Calculated properties

PET-OMat-S (machine-learned potential) predicts that BaCa3Pd (Pm-3m) has a G_Hill of 12.18 GPa, a Young's modulus (Voigt–Reuss–Hill average) of 31.05 GPa, an elastic modulus C11 of 46.61 GPa, an elastic modulus C12 of 11.08 GPa, an elastic modulus C44 of 9.43 GPa and a Poisson's ratio from the Hill-averaged bulk and shear moduli of 0.274.

DFT (PBEsol) predicts that GaWCN (P3m1) has a DOS near EF (about ±0.2 eV) of 0.239 states/eV per atom, an avg. Fermi velocity vF of 4.521 10⁵ m/s, a G_Hill of 66.47 GPa, a Young's modulus (Voigt–Reuss–Hill average) of 180.5 GPa, an elastic modulus C11 of 327.7 GPa and an elastic modulus C12 of 142.6 GPa.

MACE-MPA-0 (machine-learned potential) predicts that Be2Cd3STe4 (Imm2) has a bulk modulus K of 44 GPa.

TM predicts that SrZn2GaSi (I4mm) has a volume per atom of 19 Å3/atom.

DFT-LDA gives MgSc3Ag2 (P4/mmm) a DOS near EF (about ±0.2 eV) of 0.997 states/eV per atom.

r2SCAN meta-GGA predicts that Zr2VIn3 (R-3m) has a net magnetization of 0.3 Bohr magnetons per atom.

r2SCAN+D3(BJ) predicts that NbN2F4 (P-1) has a ΔEf of -2.2 eV per atom.

DFT (PBEsol) gives ordered Sn0.5Ge0.5 (P-3m1) a volume per atom of 29 Å3/atom.

PET-OMat-S (machine-learned potential) predicts that cubic SrF2 (Fm-3m) (initial structure: Pnma) (remark: doubtful: a label or description may not fit the structure that was computed) has a volume per atom of 17 Å3/atom. Measurements on it find a volume of 15.54 Å³/atom (diffraction).

PBEsol+SOC gives EuNiZnAl2 (I4mm) a net magnetization of 1.3 Bohr magnetons per atom.

PET-OMat-S (machine-learned potential) gives ZnGa2SiN4 (Pmm2) a volume per atom of 11 Å3/atom.

DFT-LDA gives tetragonal Fe2B (I4/mcm) (at 8 gigapascals) a net magnetization of 0.7 Bohr magnetons per atom. In experiments on Fe2B (I4/mcm) at ambient pressure, the saturation moment per atom is 1.27 μB (extrapolated to 0 K).

PET-OMat-S (machine-learned potential) predicts that In4GaAsSb4 (R3m) has a G_Hill of 18.86 GPa, a Young's modulus (Voigt–Reuss–Hill average) of 48.71 GPa, an elastic modulus C11 of 68.43 GPa, an elastic modulus C12 of 27.24 GPa, an elastic modulus C13 of 20.73 GPa and an elastic modulus C33 of 76.14 GPa.

r2SCAN meta-GGA gives W5TiAl2 (P-4m2) a ΔEf of -0.1 eV per atom.

HSE06 hybrid DFT predicts that V2PtC (R3m) (remark: without LO-TO splitting) has a maximum zone-center phonon frequency (no LO-TO splitting) of 733 1/cm.

PET-OMat-S (machine-learned potential) predicts that TiNb2TaC4 (Pmm2) has a volume per atom of 11 Å3/atom.

r2SCAN+rVV10 gives Al7NP6 (I-4m2) a computed Eg (direct) of 1.808 eV.

GLLB-SC predicts that cotunnite (PbCl2) (Pnma) (at 8 GPa) has a computed Eg (direct) of 5.929 eV. Experiment gives PbCl2 (Pnma) a band gap of 4.86 eV (probably a direct gap, at an unstated temperature, from optical spectra, on microcrystals embedded in NaCl).

r2SCAN meta-GGA predicts that Sr5TeS3Se (Cm) has an ε(0) of 11.

MACE-MPA-0 (machine-learned potential) predicts that AgAlTe2 (P4_2/m) has an elastic modulus C44 of 1.98 GPa and a Poisson's ratio from the Hill-averaged bulk and shear moduli of 0.296.

DFT (PBEsol) gives TiAl3-type NbGa3 ([001] axis strained by +1.6%, remaining dimensions unchanged) a resistivity ρ at 300 K of 26 micro-ohm cm.

GFN1-xTB (tight binding) predicts that Al8P4As3Sb (P3m1) has a minimum optical phonon frequency ω_min at the Γ point (imaginary modes negative) of 12.48 1/cm.

DFT (PBEsol) predicts that Lu2CS (P63/mmc) (on the lattice of Sc2CS) has a mean nearest-neighbour distance of 2.399 Å and an average Lu-site bond length (3 nearest neighbors) of 2.331 Å.

rVV10 gives Ge2S3Te (Pm) a volume per atom of 23 Å3/atom.